Cs4CdNi3F12 (R-3m): calculated and measured properties

Volume
- calculated, PBE+U: 17.44 Å³/atom
- calculated, r²SCAN: 16.64 Å³/atom
- calculated, PET-OMat-S+D3(BJ) (machine-learned potential): 17.02 Å³/atom
- calculated, PET-OMat-S (machine-learned potential): 17.46 Å³/atom
- calculated, r²SCAN+U: 16.69 Å³/atom
- calculated, GGA-PBE: 17.55 Å³/atom
- calculated, GGA-PBEsol: 16.35 Å³/atom
- experiment: 16.70 Å³/atom (diffraction)

Lattice constant c
- calculated, r²SCAN: 29.95 Å
- calculated, PBE+U: 30.44 Å
- experiment: 30 Å (diffraction)

Lattice constant a
- calculated, r²SCAN: 6.202 Å
- calculated, PBE+U: 6.301 Å
- experiment: 6.21 Å (diffraction)